Simulation summary

According to HSE06, Cu2FeGaTe4 in P-4m2 has a computed least direct gap of 1.00 eV. At the r2SCAN level, ZrPtAl in Pnma shows a share of sunlight that a flat surface absorbs of 43 %, a plasmonic quality −ε1/ε2 at 633 nm of 0.02, a reflectance at 633 nm of 52 % and a transmittance of daylight through a film 10 nm thick of 29 %. According to r2SCAN+rVV10, Hg2(CN)Cl in P4/nmm has a volume of 27.3 Å³ per atom. At the linear response in PBEsol level, Th2Ag in I4/mcm shows an electron-phonon coupling λ of 0.78. At the r2SCAN level, Lu2S in R-3m shows a volume of 23.2 Å³ per atom. According to r2SCAN, PbBrCl3 in C2/m has an electronic permittivity by r2SCAN of 4.43. At the r2SCAN level, SmPO4 in P6222 (remark: 4f levels left out) shows a computed least direct gap of 6.05 eV. At the r2SCAN+rVV10 level, KSn2SbTe4 in R-3m shows an energy above competing phases of -6 meV/atom. According to rev-vdW-DF2, GaIBr4Cl4 in P1 has a volume of 32.6 Å³ per atom. At the PBEsol level, Li2V8Au3H7 in I-4m2 shows a formation energy of -0.24 eV per atom. At the r2SCAN+rVV10 level, PrPO4 (praseodymium orthophosphate) in I41/a (treated as non-magnetic) shows a formation energy of -3.25 eV per atom. Experimentally, PrPO4 (P21/c) has a formation enthalpy of -1983 kJ/mol, or -3.426 eV/atom (powder, 298 K, oxide melt solution calorimetry). According to the Bethe-Salpeter equation (on r2SCAN's bands), Na2(BF4)(BH4) in P1 (gap: G0W0) has a binding energy of the lowest singlet exciton by the Bethe-Salpeter equation of 1.738 eV, a height of the first bright exciton above the lowest singlet of 0.000 meV, a separation of the lowest singlet from the first that isn't dark of 0.000 meV, a total oscillator strength of the first bright exciton of 4.32 per nm³, a best-polarised oscillator strength of the first bright exciton of 12.9 per nm³ and a height of the lowest singlet exciton above the lowest triplet of 402.9 meV.